Computed values

| formula | space group | case | theory | remark | result | expt. |
|---|---|---|---|---|---|---|
| ordered Zn1.5Cd0.5OSe | C2 | - | r²SCAN+D3(BJ)-ATM | doubtful | mean electronic relative permittivity 6.385; long-wavelength refractive index (mean over directions) 2.527 | - |
| Mo2CrMn3 | R-3m | - | WC | - | density of states within about 0.2 eV of the Fermi level 1.482 states/eV per atom | - |
| ZrCuSn | P-6m2 | - | GGA-PBEsol | - | energy of formation -0.42 eV/atom | - |
| BaRuAsO6 | P312 | - | r²SCAN+rVV10 | not the ground state | net moment 0.33 μB/atom | - |
| LaCo2Si2 | I4/mmm | on the lattice of LaOs2Si2 | r²SCAN+rVV10 | - | density of states within about 0.2 eV of the Fermi level 0.651 states/eV per atom; spin polarisation near the Fermi level 19.91 %; largest spin moment on one atom 0.928 μB | - |
| TiNb | I4/mmm | - | HISS | - | computed band gap 0.00 eV | - |
| Rb2AsPS4 | P1 | - | GGA-PBEsol | - | mean electronic relative permittivity 4.426; long-wavelength refractive index (mean over directions) 2.104 | - |
| NbW2MoSi8 | Cmmm | - | r²SCAN | - | lattice constant a 6.447 Å; lattice constant b 15.81 Å; lattice constant c 3.220 Å; density 7.904 g/cm³; mean distance to the nearest neighbour 2.616 Å | - |
| Ta2Nb3VC6 | P3m1 | - | v2-sregTM | - | density of states within about 0.4 eV of the Fermi level 0.387 states/eV per atom | - |
| CaHfO3 | R-3 | - | r²SCAN | - | static permittivity 13.0 | - |
| PdIn | R-3m | - | r²SCAN | - | resistivity from phonons at 300 K (in the basal plane) 13.74 μΩ cm; resistivity from phonons at 300 K (along c) 7.541 μΩ cm; electron-phonon coupling constant λ 0.427; electrons' mean free path at 300 K 10.69 nm | - |
| SrGeTe2 | R-3m | - | HSE06 | doubtful: it includes the strain energy of another functional's geometry | energy of formation -0.90 eV/atom | - |
| MgZrIrMn | F-43m | - | PET-OMat-S (machine-learned potential) | - | shear modulus (Hill average) 35.14 GPa; Young's modulus (Hill average) 95.81 GPa; elastic constant C11 128.5 GPa; elastic constant C12 111.1 GPa; elastic constant C44 80.14 GPa; Poisson's ratio (Hill average) 0.363 | - |
| ZrAgGa | P-6m2 | - | GGA-PBEsol | - | energy of formation -0.39 eV/atom | - |
| CuAlO2 | C2/m | - | HSE06 | - | volume 10.0 Å³/atom | CuAlO2 (R-3m): volume 10.04 Å³/atom (diffraction) |
| Zr6ZnP2 | P-62m | - | HSE06 | - | density of states within about 0.2 eV of the Fermi level 0.497 states/eV per atom | - |
| Li2BaAsP | I4mm | - | GGA-PBEsol | - | shear modulus (Hill average) 39.55 GPa; Young's modulus (Hill average) 91.73 GPa; elastic constant C11 108.9 GPa; elastic constant C12 23.28 GPa; elastic constant C13 20.89 GPa; elastic constant C33 67.05 GPa | - |
| ordered Ta0.5Nb0.5As2 | Cm | +3% uniaxial strain along [001], other dimensions held | WC | - | energy relative to the unstrained cell 12.78 meV/atom; uniaxial stress, positive in tension 7.611 GPa | - |
| Cs4AuHCl2 | P2/m | +1.5% uniaxial strain along [010] | PET-MAD-S 1.6 (machine-learned potential) | - | volume 41.9 Å³/atom | - |
| NaLiMg2B2N4 | C222 | - | GGA-PBEsol | - | mean electron mass 0.46 m_e | - |
| SrYAgSe3 | Cmcm | - | GGA-PBEsol | - | mean electron mass 0.73 m_e | - |
| LiS8 | P-1 | - | optB88-vdW | without LO-TO splitting | top optical phonon 651 cm-1 | - |
| BaNi2Sn2O7 | I4/mmm | - | r²SCAN | not the ground state | lattice constant a 4.150 Å; lattice constant c 16.99 Å; density 6.857 g/cm³; mean distance to the nearest neighbour 2.128 Å | - |
| TiWPtAl5 | Pmm2 | - | GGA-PBEsol | - | lowest optical phonon at the zone centre (negative if imaginary) 90.96 cm⁻¹; electron-phonon coupling constant λ 0.575; electrons' mean free path at 300 K 3.800 nm | - |